Computed values

formula & symmetry & case & method & result & observed \\
\hline
Pb$_{4}$Ti$_{2}$Sb$_{2}$O$_{13}$ & Imm2, No. 44 & (100) plane strained biaxially by +0.75% & PBE & unit-cell edge length a 7.391 Å; unit cell dimension b 7.533 Å; lattice parameter c 10.67 Å; ρ$_{calc}$ 7.691 g/cm3; average nearest-neighbor distance 2.062 Å; smallest first-neighbour distance of lead 2.307 Å & - \\
Sr$_{2}$CdCr$_{2}$O$_{7}$ & C2/c, No. 15 & - & PBE+U & unit-cell edge length a 8.659 Å; unit cell dimension b 10.90 Å; lattice parameter c 9.013 Å; conventional unit cell angle β 112.7 deg & - \\
ZnAl$_{2}$O$_{4}$ spinel & - & ε_[111] = +2.25%, uniaxial & PBEsol & unit-cell edge length a 8.148 Å; ρ$_{calc}$ 4.504 g/cm3; average nearest-neighbor distance 1.932 Å; smallest first-neighbour distance of aluminum 1.921 Å; maximum first-shell Al–neighbour separation r$_{max}$ 1.937 Å; average strain perpendicular to the loading direction -0.475 % & unstrained ZnAl2O4 (gahnite, Fd-3m): density = 4.62 g/cm³; unstrained ZnAl2O4 (gahnite, spinel, Fd-3m): a = 8.12 Å \\
ordered Sc$_{0.5}$Al$_{0.5}$N & Cm, No. 8 & - & r2SCAN & unit-cell edge length a 5.853 Å; unit cell dimension b 10.08 Å; lattice parameter c 4.928 Å; ρ$_{calc}$ 3.425 g/cm3; average nearest-neighbor distance 1.936 Å; conventional unit cell angle β 90.04 deg & - \\
Cd$_{5}$S$_{2}$Se$_{2}$Te & I$\bar{4}$m2, No. 119 & - & PBEsol & unit-cell edge length a 4.303 Å; lattice parameter c 30.20 Å; ρ$_{calc}$ 5.416 g/cm3; average nearest-neighbor distance 2.600 Å; smallest first-neighbour distance of sulfur 2.552 Å; maximum first-shell S–neighbour separation r$_{max}$ 2.556 Å & - \\
HfZr$_{2}$Nb$_{2}$C$_{2}$N$_{3}$ & Imm2, No. 44 & ε_[100] = +1.6%, uniaxial & PBEsol & unit-cell edge length a 3.244 Å; unit cell dimension b 4.498 Å; lattice parameter c 15.87 Å; ρ$_{calc}$ 8.792 g/cm3; average nearest-neighbor distance 2.231 Å; smallest first-neighbour distance of carbon 2.191 Å & - \\
InGa$_{2}$N$_{3}$ & Cm, No. 8 & (100) plane strained biaxially by -2% & PBE & unit-cell edge length a 5.815 Å; unit cell dimension b 9.815 Å; lattice parameter c 5.666 Å; ρ$_{calc}$ 6.428 g/cm3; average nearest-neighbor distance 1.976 Å; smallest first-neighbour distance of gallium 1.919 Å & - \\
MgGeN2 & R3m & - & PBEsol & unit-cell edge length a 3.200 Å; lattice parameter c 16.20 Å; ρ$_{calc}$ 4.334 g/cm3; average nearest-neighbor distance 1.876 Å & MgGeN2 (Pna21): density = 4.41 g/cm³ (X-ray density, X-ray powder diffraction) \\
ordered Ba$_{0.75}$Sr$_{0.25}$Si$_{2}$ & Cmmm, No. 65 & (001) plane strained biaxially by -0.8% & PBEsol & unit-cell edge length a 8.261 Å; unit cell dimension b 9.735 Å; lattice parameter c 7.066 Å; ρ$_{calc}$ 4.233 g/cm3; average nearest-neighbor distance 2.702 Å; smallest first-neighbour distance of strontium 3.348 Å & - \\
La2Br3I3 & P-6 & - & PBE & unit-cell edge length a 8.584 Å; lattice parameter c 4.553 Å; ρ$_{calc}$ 5.133 g/cm3; average nearest-neighbor distance 3.201 Å & - \\
NbFeB & P$\bar{6}$2m, No. 189 & - & PBEsol & unit-cell edge length a 5.920 Å; lattice parameter c 3.174 Å; ρ$_{calc}$ 8.253 g/cm3; average nearest-neighbor distance 2.254 Å & a = 6.015, c = 3.222 Å (ZrNiAl type (ordered Fe2P), X-ray diffraction) \\
bcc Fe & Im$\bar{3}$m, No. 229 & - & PBE & unit-cell edge length a 2.829 Å; ρ$_{calc}$ 8.187 g/cm3; average nearest-neighbor distance 2.450 Å & a = 2.866 Å (α), density = 7.86 g/cm³ (α (bcc)) \\
ordered Rb$_{0.5}$K$_{0.5}$Au & Fm$\bar{3}$m, No. 225 & under 1 GPa pressure & PBEsol & unit-cell edge length a 7.774 Å; ρ$_{calc}$ 7.329 g/cm3; average nearest-neighbor distance 3.366 Å; smallest first-neighbour distance of potassium 3.366 Å; maximum first-shell K–neighbour separation r$_{max}$ 3.366 Å; dilatation ΔV/V -4.920 % & - \\
SnAsSe$_{3}$ & - & isolated sheet & PBEsol & unit-cell edge length a 6.846 Å; average nearest-neighbor distance 2.487 Å; z$_{max}$ − z$_{min}$ of the atomic positions 3.523 Å; smallest first-neighbour distance of selenium 2.383 Å; maximum first-shell Se–neighbour separation r$_{max}$ 2.383 Å & - \\
ScInCS & P3m1, No. 156 & - & PBE+D3(BJ) & unit-cell edge length a 3.836 Å; lattice parameter c 6.420 Å; ρ$_{calc}$ 4.138 g/cm3; average nearest-neighbor distance 2.213 Å & - \\
CaCdSn & P-62m & - & LDA & unit-cell edge length a 7.477 Å; lattice parameter c 4.570 Å; ρ$_{calc}$ 6.107 g/cm3; average nearest-neighbor distance 2.975 Å & a = 7.627, c = 4.7 Å (single crystal, powder XRD) \\
PdAu$_{2}$In$_{3}$ & R3m, No. 160 & under 4 GPa pressure & PBE & unit-cell edge length a 4.526 Å; lattice parameter c 22.25 Å; ρ$_{calc}$ 10.66 g/cm3; average nearest-neighbor distance 2.723 Å & - \\
HfTiSi2 & Cmmm & - & PBEsol & unit-cell edge length a 3.742 Å; unit cell dimension b 4.396 Å; lattice parameter c 7.581 Å; ρ$_{calc}$ 7.526 g/cm3; average nearest-neighbor distance 2.630 Å; smallest first-neighbour distance of silicon 2.595 Å & - \\
Y$_{2}$Ga$_{5}$BN$_{8}$ & P3m1, No. 156 & under 9 GPa pressure & PBE & unit-cell edge length a 3.226 Å; lattice parameter c 21.20 Å; ρ$_{calc}$ 5.643 g/cm3; average nearest-neighbor distance 1.901 Å; average distance from the Ga site to its 4 nearest neighbors 1.953 Å & - \\
FeNiB$_{2}$ & Pmn2$_{1}$, No. 31 & - & PBE & unit-cell edge length a 3.073 Å; unit cell dimension b 5.201 Å; lattice parameter c 3.963 Å; ρ$_{calc}$ 7.140 g/cm3; average nearest-neighbor distance 1.967 Å; smallest first-neighbour distance of iron 2.040 Å & - \\
ordered Mg$_{0.6}$Zn$_{0.4}$O & C2/m, No. 12 & (001) plane strained biaxially by +0.8% & PBE & unit-cell edge length a 10.13 Å; unit cell dimension b 3.056 Å; lattice parameter c 7.411 Å; ρ$_{calc}$ 4.744 g/cm3; average nearest-neighbor distance 2.121 Å; smallest first-neighbour distance of magnesium 2.102 Å & - \\
ZnIn2Se4 & Aem2 & - & PBEsol & unit-cell edge length a 8.023 Å; unit cell dimension b 8.031 Å; lattice parameter c 11.46 Å; ρ$_{calc}$ 5.496 g/cm3; average nearest-neighbor distance 2.516 Å & ZnIn2Se4 (tetragonal, I-4): density = 5.443 g/cm³ (calculated from measured lattice constants) \\
InGaScAlO$_{6}$ & R3, No. 146 & ε_[0001] = -1.5%, uniaxial & PBE & unit-cell edge length a 5.239 Å; lattice parameter c 13.71 Å; ρ$_{calc}$ 5.387 g/cm3; average nearest-neighbor distance 1.980 Å; smallest first-neighbour distance of indium 2.101 Å; maximum first-shell In–neighbour separation r$_{max}$ 2.317 Å & - \\
FeCoSi$_{2}$ & P2$_{1}$, No. 4 & - & PBEsol & unit-cell edge length a 4.406 Å; unit cell dimension b 4.403 Å; lattice parameter c 4.408 Å; ρ$_{calc}$ 6.639 g/cm3; average nearest-neighbor distance 2.276 Å; conventional unit cell angle β 90.30 deg & - \\
CuPt-type GaAs$_{0.5}$Sb$_{0.5}$ & - & ε_[0001] = -1.5%, uniaxial & PBEsol & unit-cell edge length a 4.181 Å; lattice parameter c 20.13 Å; ρ$_{calc}$ 5.495 g/cm3; average nearest-neighbor distance 2.493 Å; smallest first-neighbour distance of arsenic 2.434 Å; maximum first-shell As–neighbour separation r$_{max}$ 2.520 Å & - \\
Rh6PbGe & P-6m2 & +1.2% biaxial strain in the (0001) plane & PBE & unit-cell edge length a 5.696 Å; lattice parameter c 4.411 Å; ρ$_{calc}$ 12.02 g/cm3; average nearest-neighbor distance 2.733 Å; smallest first-neighbour distance of rhodium 2.709 Å; maximum first-shell Rh–neighbour separation r$_{max}$ 2.987 Å & - \\
Re1 Se8 W3 & P-6m2, No. 187 & P = 4.5 GPa & PBE+D3(BJ) & unit-cell edge length a 3.219 Å; lattice parameter c 24.60 Å; ρ$_{calc}$ 10.30 g/cm3; average nearest-neighbor distance 2.517 Å; smallest first-neighbour distance of selenium 2.516 Å; maximum first-shell Se–neighbour separation r$_{max}$ 2.518 Å & - \\
AgMn3N & #115 & (001) plane strained biaxially by -0.5% & PBE & unit-cell edge length a 3.985 Å; lattice parameter c 3.893 Å; ρ$_{calc}$ 7.699 g/cm3; average nearest-neighbor distance 2.123 Å; smallest first-neighbour distance of manganese 1.946 Å; maximum first-shell Mn–neighbour separation r$_{max}$ 1.994 Å & - \\
CsRbAl$_{2}$BrCl$_{5}$ & Imm2, No. 44 & - & PBEsol & unit-cell edge length a 7.253 Å; unit cell dimension b 7.319 Å; lattice parameter c 10.63 Å; ρ$_{calc}$ 3.116 g/cm3; average nearest-neighbor distance 2.665 Å & - \\
NbWS$_{3}$Se & P3m1, No. 156 & ε_[11$\bar{2}$0] = +1%, uniaxial & PBE+D3(BJ) & unit-cell edge length a 3.262 Å; lattice parameter c 12.12 Å; ρ$_{calc}$ 6.678 g/cm3; average nearest-neighbor distance 2.455 Å; smallest first-neighbour distance of niobium 2.455 Å; maximum first-shell Nb–neighbour separation r$_{max}$ 2.464 Å & - \\
Co$_{2}$Pd$_{3}$Si$_{10}$ & I4/mmm, No. 139 & (001) plane strained biaxially by -1.6% & PBEsol & unit-cell edge length a 3.759 Å; lattice parameter c 30.16 Å; ρ$_{calc}$ 5.594 g/cm3; average nearest-neighbor distance 2.376 Å; smallest first-neighbour distance of cobalt 2.273 Å; maximum first-shell Co–neighbour separation r$_{max}$ 2.324 Å & - \\
β-TiBr$_{3}$ & P6$_{3}$/mcm, No. 193 & - & PBE+D3(BJ) & unit-cell edge length a 6.553 Å; lattice parameter c 5.894 Å; ρ$_{calc}$ 4.358 g/cm3; average nearest-neighbor distance 2.559 Å; smallest first-neighbour distance of titanium 2.559 Å; maximum first-shell Ti–neighbour separation r$_{max}$ 2.559 Å & a = 6.595, c = 6.095 Å (powder); TiBr3 (phase not stated): density = 4.24 g/cm³ (293 K, pycnometry) \\